Computed values

According to hybrid DFT (HSE06), mercuric bromide (No. 156) has a calculated min. direct gap of 2.673 eV. Experimentally, HgBr2 (Cmc21) has a band gap of 3.3 eV.
At the DD-r2SCANH level, InGeTe3 (No. 162) shows a calculated electronic band gap of 0.8 eV.
At the HSE12 level, Co4Al4SiGe (No. 12) shows a D(E) averaged from about 0.4 eV below to about 0.4 eV above EF of 0.381 states/eV per atom.
At the DFT-PBEsol level, Ta2W4Nb (R-3m) shows an elastic stiffness coefficient c33 of 387.0 GPa, an elastic stiffness coefficient c44 of 115.0 GPa, a Poisson's ratio (Voigt–Reuss–Hill average) of 0.333, a polycrystalline P-wave velocity of 4.831 km/s, a transverse sound velocity vt of the polycrystalline aggregate of 2.420 km/s and a Debye temperature from elastic constants of 318.3 K.
According to DFT-PBEsol, Pd2Pt3Ag4 (No. 42) has a bulk modulus of 186 GPa.
At the EAM (force field) level, Ti4CuAgAl6 (No. 12) (remark: doubtful: it relaxed to a cell whose proportions differ from the given one's by over 8%) shows a transverse sound velocity vt of the polycrystalline aggregate of 2.450 km/s and a Debye temperature from elastic constants of 319.0 K.
According to DFT (r2SCAN), SrSn2Te3 (No. 12) (remark: doubtful: the cells may differ in a second way, such as a distortion that only some of them made, so their differences needn't come from the stated change) has an average electronic part of the relative permittivity of 18.89.
At the DFT-PBEsol level, In5GaAl2O12 (No. 1) shows a wavenumber of the lowest-lying optical phonon at the Brillouin zone centre (negative if imaginary) of 106.7 cm⁻¹, an average electronic part of the relative permittivity of 4.418 and an orientationally averaged refractive index in the long-wavelength limit of 2.102.
At the PET-MAD-S 1.6 (machine-learned potential) level, Mg2Sn2P3As (No. 5) (+2.25% biaxial strain in the (001) plane, other dimensions held) shows a wavenumber of the lowest-lying optical phonon at the Brillouin zone centre (negative if imaginary) of 86.98 cm⁻¹.
According to PET-OMat-S+D3(BJ) (machine-learned potential), Sc2Cl2I3Br (No. 1) (remark: without LO-TO splitting) has a highest optical phonon frequency at Γ of 306 cm⁻¹.
At the hybrid DFT (HSE06) level, Sc5YN6 (No. 10) shows a formation energy from the elements of -2.0 eV per atom.
According to SOGGA, Ba2RuAgC (No. 123) has a formation energy from the elements of 0.2 eV per atom.
According to rMGGAC, magnesium sulfate (No. 31) (on the lattice of CdSO4) has a calculated electronic band gap of 6.1 eV.
According to r2SCAN+rVV10, Ag2CuAl (P4mm) has a formation energy from the elements of -0.1 eV per atom.
According to MACE-MPA-0 (machine-learned potential), Mg5S4Se (No. 160) has a formation energy from the elements of -1.4 eV per atom.
According to DFT-PBEsol, Ti3In3Al2 (No. 189) has an elastic stiffness coefficient c33 of 182.5 GPa, an elastic stiffness coefficient c44 of 95.17 GPa, a Poisson's ratio (Voigt–Reuss–Hill average) of 0.225, a polycrystalline P-wave velocity of 5.542 km/s, a transverse sound velocity vt of the polycrystalline aggregate of 3.302 km/s and a Debye temperature from elastic constants of 414.4 K.
According to rVV10, Ti2Au (No. 139) has a D(E) averaged from about 0.2 eV below to about 0.2 eV above EF of 0.564 states/eV per atom and a Fermi velocity averaged over the Fermi surface of 3.460 10⁵ m/s.
According to hybrid DFT (HSE06), Ge4S2SeTe (No. 8) (at 1 GPa) has a calculated electronic band gap of 0.5 eV.
According to HSE06+D3(BJ), 1T-niobium diselenide has a cell volume per atom of 20 A^3/atom. Experimentally, NbSe2 (P-6m2) has a volume of 21.56 Å³/atom (diffraction).
According to PET-OMat-S (machine-learned potential), CaLaRhNi (No. 38) has a Voigt–Reuss–Hill shear modulus of 22.39 GPa, a polycrystalline Young's modulus (Hill) of 58.65 GPa, a Poisson's ratio (Voigt–Reuss–Hill average) of 0.310, a polycrystalline P-wave velocity of 3.627 km/s, a transverse sound velocity vt of the polycrystalline aggregate of 1.903 km/s and a Debye temperature from elastic constants of 223.2 K.
According to DFT-PBEsol, MoNi2Si3 (R3m) (remark: doubtful: it relaxed to a cell whose proportions differ from the given one's by over 8%) has a cell volume per atom of 14 A^3/atom.
According to DFT (r2SCAN), MnVF6 (R-3) (remark: doubtful: the run may have ended in a false, metastable or unconverged electronic or spin state; without LO-TO splitting) has a highest optical phonon frequency at Γ of 547 cm⁻¹.
According to DFT (r2SCAN), Hg3Zn4S7 (No. 119) has a lattice parameter a of 3.939 Å, a unit-cell parameter c of 39.92 Å, a theoretical density of 5.833 g/cm³ and a mean NN distance of 2.391 Å.
According to PET-OMAD-S (machine-learned potential), Au3Ag2In (No. 187) has a formation energy from the elements of 0.0 eV per atom.
According to DFT (LDA), Ta2GeSi3 (No. 99) has a cell volume per atom of 15 A^3/atom.
At the AM05 level, Hf2RuCu (No. 225) (remark: without LO-TO splitting) shows a highest optical phonon frequency at Γ of 166 cm⁻¹.
According to DFT-PBEsol, TaTiRu3Co3 (No. 99) has a Voigt–Reuss–Hill shear modulus of 120.7 GPa, a polycrystalline Young's modulus (Hill) of 315.2 GPa, an elastic stiffness coefficient c11 of 369.9 GPa, an elastic stiffness coefficient c12 of 222.5 GPa, an elastic stiffness coefficient c13 of 219.9 GPa and an elastic stiffness coefficient c33 of 376.3 GPa.
According to r2SCAN+D3(BJ)-ATM, TiHf2B6 (P6/mmm) has a formation energy from the elements of -1.1 eV per atom.
According to PET-OMat-S (machine-learned potential), Sn3Pb3Si2 (No. 156) (-0.5% biaxial strain in the (0001) plane) has a strain energy per atom of 0.345 meV atom⁻¹ and an average in-plane normal stress (+ tensile, − compressive) of -0.326 GPa.
According to DFT (LDA), BaAu2Ga2 (No. 139) (+1.5% uniaxial strain along [001]) has a calculated electronic band gap of 0.0 eV.
At the DFT-PBEsol level, KLiCdS2 (P3m1) (remark: without LO-TO splitting) shows a highest optical phonon frequency at Γ of 345 cm⁻¹.
According to DFT (r2SCAN), MgGaAlSeSTe2 (No. 1) (+1.5% biaxial strain in the (010) plane, other dimensions held) has a strain energy per atom of 3.525 meV atom⁻¹ and an average in-plane normal stress (+ tensile, − compressive) of 1.290 GPa.